DFT (PBE) gives hexagonal tantalum vanadium nitride Ta2VN3 (P-6, no. 174) (remark: doubtful) a density of states within about 0.2 eV of the Fermi level of 0.183 states/eV per atom.
DFT (PBEsol) predicts that trigonal Sn2Ge3Si3 (P3m1, no. 156) (remark: doubtful) has a shear modulus (Hill average) of 25.89 GPa, a Young's modulus (Hill average) of 68.86 GPa, an elastic constant C11 of 100.2 GPa, an elastic constant C12 of 68.54 GPa, an elastic constant C13 of 30.58 GPa and an elastic constant C33 of 147.7 GPa.
SevenNet-0 (machine-learned potential) gives tetragonal magnesium lutetium oxide MgLu2O4 (I4/mmm, no. 139) a volume of 12 Å³/atom.
DFT (PBE) gives orthorhombic Mo2La3N3O4 (Immm, no. 71) a density of states within about 0.4 eV of the Fermi level of 0.267 states/eV per atom.
PBE+D3(BJ) predicts that rhombohedral SnGeCS (R3m, no. 160) has a volume of 20 Å³/atom.
DFT (PBE) predicts that rhombohedral In2NAs (R3m, no. 160) (under biaxial strain of -1% in the (0001) plane) has a density of states within about 0.2 eV of the Fermi level of 0.199 states/eV per atom, a mean Fermi velocity of 3.711 10⁵ m/s, an energy relative to the unstrained cell of 1.737 meV/atom and a mean in-plane stress, positive in tension of -1.267 GPa.
r²SCAN+rVV10 predicts that rock-salt GeSe (at a pressure of 2 GPa) has a volume of 21 Å³/atom. Experiment gives GeSe (Pnma) at ambient pressure a volume of 22.91 Å³/atom (diffraction).
DFT (PBEsol) gives trigonal AlBNP (P3m1, no. 156) a volume of 11 Å³/atom.
optB88-vdW predicts that Ta2NbGe6 (C222) (remark: doubtful: it includes the strain energy of another functional's geometry) has a formation energy of -0.1 eV/atom.
GFN1-xTB (tight binding) predicts that GeSi3C4 (Cm) has a volume of 12 Å³/atom.
DFT (PBEsol) gives orthorhombic zirconium titanium oxide ZrTiO4 (Cmmm, no. 65) (under biaxial strain of +1% in the (001) plane) a hole mass (harmonic mean over directions) of 2.178 m_e, an energy relative to the unstrained cell of 2.273 meV/atom and a mean in-plane stress, positive in tension of 3.446 GPa.
rev-vdW-DF2 predicts that hexagonal HfWS2Te2 (P-6m2, no. 187) has a volume of 23 Å³/atom.